Crystal  Space group  System  Functional  Remark  Volume per atom [Å^3/atom]  experiment
Pt<sub>3</sub>Ag<sub>2</sub>IrMo<sub>2</sub>  Pmm2, orthorhombic  under uniaxial strain of -3% in the [001] direction  PBEsol  -  15  -
Nb3W6Ta2Mo  Immm  at 1.5 GPa  PET-MAD-S 1.6 (machine-learned potential)  -  17  -
Ni<sub>3</sub>Pt<sub>2</sub>B<sub>2</sub>  C2/m, monoclinic  under 4.5 GPa  r²SCAN  -  10  -
V<sub>2</sub>NbSb  Cmcm, orthorhombic  -  PBEsol  -  17  -
Zr2TiVS8  P-3m1  at 2 GPa  SevenNet-0+D3(BJ) (machine-learned potential)  -  19  -
MoTaCr<sub>2</sub>C<sub>4</sub>  Pmm2, orthorhombic  Pmm2 ordered phase, 22% dissimilar pairs  r²SCAN  -  10  -
Y6Si2PTe3  C2/m  -  PBEsol  -  26  -
Au<sub>3</sub>W  Pmmn, orthorhombic  -  OFR2  -  17  -
Be<sub>3</sub>Mg<sub>2</sub>S<sub>4</sub>Se  Imm2, orthorhombic  -  PET-OMAD-S (machine-learned potential)  -  18  -
Ba2Li6In  P-3m1  -  r²SCAN  -  29  -
Ni<sub>3</sub>Co<sub>2</sub>W<sub>2</sub>  Cmmm, orthorhombic  ↑↑ spin arrangement  r²SCAN  doubtful  12  -
Ga<sub>2</sub>ZrF<sub>8</sub>  C2/m, monoclinic  -  r²SCAN  -  14  -
Mo<sub>2</sub>TiSe<sub>6</sub>  P3m1, trigonal  -  r2SCAN+D3(BJ)  -  21  -
Cd2SnPbPAs3  P1  +3% biaxial strain in the (001) plane  r²SCAN  -  29  -
PbPo  F-43m  -  LDA  -  48  PbPo (Fm-3m): volume 35.77 Å³/atom (diffraction)
Al<sub>2</sub>TiLa<sub>3</sub>O<sub>9</sub>  P-3m1, trigonal  under 6 GPa  r²SCAN  -  11  -
Ti4Mn3Fe  I4/mmm  I4/mmm order with 42% unlike pairs  PBEsol  -  13  -
Ni<sub>3</sub>La<sub>2</sub>  P-3m1, trigonal  -  SevenNet-l3i5 (machine-learned potential)  -  23  Ni3La2 (Cmce): volume 19.68 Å³/atom (diffraction)
Cu4UO5  I4/m  -  r²SCAN  -  12  -
AgSb<sub>2</sub>Br<sub>12</sub>  P-1, triclinic  (001) plane strained biaxially by +2.4%  r2SCAN+D3(BJ)  -  31  -
rock-salt yttrium mononitride  -  under uniaxial strain of +2% in the [001] direction  HSE06  -  15  unstrained YN (Fm-3m): volume 14.65 Å³/atom (diffraction)
CaS2O5  C2/c  -  PBEsol  -  16  -
ZrBaN<sub>2</sub>  R-3m, rhombohedral  -  BEEF-vdW  -  16  -
GaVO4  Cmmm  -  PET-OMat-S (machine-learned potential)  -  10  -
Be<sub>4</sub>CsP<sub>3</sub>  P4/mmm, tetragonal  -  r²SCAN  -  17  -
Mo<sub>2</sub>S<sub>3</sub> (dimolybdenum trisulfide)  P2<sub>1</sub>/m, monoclinic  under uniaxial strain of +1.5% in the [010] direction  PBEsol  -  16  unstrained Mo2S3 (P21/m): volume 16.48 Å³/atom (diffraction)
Ru<sub>3</sub>NbO<sub>8</sub>  C2/m, monoclinic  under 10 GPa  BEEF-vdW  -  11  -
ZrCo6P4  P-6m2  -1.2% biaxial strain in the (10-10) plane  PET-OMat-S (machine-learned potential)  -  11  -
BiAlBa<sub>2</sub>O<sub>6</sub>  Fm-3m, cubic  -  HSE06  -  13  -
GaNiSc  P-62m, hexagonal  under uniaxial strain of -1.5% in the [1-100] direction  PBEsol  -  15  -
RhNiKCl<sub>6</sub>  P312, trigonal  -  PET-OMat-S (machine-learned potential)  -  26  -
Ir<sub>3</sub>Si<sub>2</sub>  P-3m1, trigonal  (0001) plane strained biaxially by +1%  r²SCAN  -  14  -